First-principles data

## Ti-W compound Ti₂W₇ [No. 164], +1.2% axial strain in the [11̄00] direction
r2SCAN results
V/N: 15.9 Å3/atom

## Sc-Mn-Ga compound ScMn₂Ga₄ [No. 139]
PBEsol results
transverse wave speed c_T in a polycrystalline solid: 3.070 km s⁻¹
θ_D^el: 417.6 K

## CuCdAlSe₃ (copper cadmium aluminum selenide) [No. 8]
SevenNet-l3i5 (machine-learned potential) results
bulk modulus: 56 GPa

## TaTi3C2V2 [Pmm2]
PBEsol results
V/N: 13.7 Å3/atom

## InSb (indium antimonide) [No. 63], (010)-plane biaxial strain: +1%
r2SCAN results
calculated electronic band gap: 0.00 eV
expt.: unstrained InSb (zinc blende, F-43m): band gap = 0.23 eV (literature experimental data extrapolated to 0 K)

## CdZn3SiO6 [R3m]
PBEsol results
remark: doubtful: the gap is so narrow that the bands may be inverted
directionally averaged hole effective mass (harmonic mean): 0.380 m_0

## ZnNi₂Br₆ (zinc nickel bromide) [No. 162], with the lattice vectors of CdNi₂Br₆
r2SCAN+rVV10 results
net spin moment: 0.44 Bohr magnetons per atom

## Ru4AgGa5 [P4/mmm]
HSE06 results
remark: doubtful: it includes the strain energy of another functional's geometry
formation energy from the elements: -0.38 eV per atom

## Sr3Mg2P4 [C2/m]
r2SCAN results
remark: doubtful: the gap is so narrow that the bands may be crossed or inverted
calculated lowest direct bandgap: 0.111 eV

## MnB (manganese boride) [No. 63]
vdW-DF2 results
density of electronic states g(E) within roughly 0.2 eV on either side of the Fermi level: 0.756 states/eV per atom
average electron speed at the Fermi level: 2.360 10⁵ m/s
spin polarisation of the electronic states near the Fermi level: 28.81 %
largest on-site spin moment: 1.551 Bohr magnetons

## Sc₂Ni₂Ge₃ (scandium nickel germanide) [No. 63]
PET-OMat-S (machine-learned potential) results
V/N: 16.0 Å3/atom

## CdScRhPt [F-43m]
PBEsol results
minimum optical phonon frequency ω_min at the Γ point (imaginary modes negative): 124.8 1/cm